First-principles data

* RbBiS2 (space group R3m): PET-OMat-S (machine-learned potential) volume 29.5 Å³/atom
* ZrP12 (space group Fm-3m): r2SCAN+rVV10+SOC volume 19.2 Å³/atom
* C16H12N8Se2 (space group P-1): HSE06+D3(BJ) (remark: doubtful: the cell isn't fully relaxed) volume 10.5 Å³/atom
* Sr2HfPtO6 (space group C2/m), at 20 GPa: DFT-r2SCAN volume 11.8 Å³/atom
* tetragonal strontium tin oxide, -1.5% biaxial strain in the (001) plane: SevenNet-0 (machine-learned potential) volume 13.5 Å³/atom [experimental value: unstrained SrSnO3 (Pnma): volume 13.07 Å³/atom (diffraction)]
* CoAu2In2 (space group P3m1): OFR2 volume 18.7 Å³/atom
* Mo3Al2C (space group P4132), +1.6% uniaxial strain along [111]: DFT-r2SCAN volume 13.5 Å³/atom
* HgIn7 (space group Fm-3m): DFT-PBEsol volume 25.1 Å³/atom
* Hf2Zr6ON (space group I4/mmm): DFT-PBEsol volume 18.1 Å³/atom
* Pb3Be2S5 (space group C2/m): DFT-PBEsol volume 21.4 Å³/atom
* NiIr7 (space group I4/mmm): GFN1-xTB (tight binding) volume 14.9 Å³/atom
* Co2Fe5Pd3 (space group P2/m): DFT-r2SCAN volume 12.9 Å³/atom
* Ca2PdIrIn (space group Pnma): DFT-r2SCAN volume 22.4 Å³/atom
* Sc2S2Te (space group Immm): WC volume 24.4 Å³/atom
* B8 baria, -0.8% biaxial strain in the (11-20) plane: DFT-r2SCAN volume 20.3 Å³/atom
* Ca3Y (space group Cmmm), at 6 GPa: PET-MAD-S 1.6 (machine-learned potential) volume 31.9 Å³/atom
* CaLaFe4Si4 (space group P4/mmm): SevenNet-0 (machine-learned potential) volume 15.8 Å³/atom
* Cr4Al (space group I4/m): PET-OMat-S (machine-learned potential) volume 12.0 Å³/atom
* Pb6CdS7 (space group I4/mmm): PET-OMAD-S (machine-learned potential) volume 25.0 Å³/atom
* TaSnS2Se2 (space group P-3m1): rVV10 volume 23.2 Å³/atom
* Na2BaSrB2O6 (space group Cm), +2% biaxial strain in the (100) plane: DFT-PBEsol volume 13.1 Å³/atom
* Co6Al (space group R-3), at 3 GPa: MEAM (force field) volume 11.4 Å³/atom
* NiAg2Mn2O6 (space group R3), at 6 GPa: DFT-HSE06 volume 11.0 Å³/atom
* Ag6Au2In (space group Immm): DFT-HSE06 volume 18.0 Å³/atom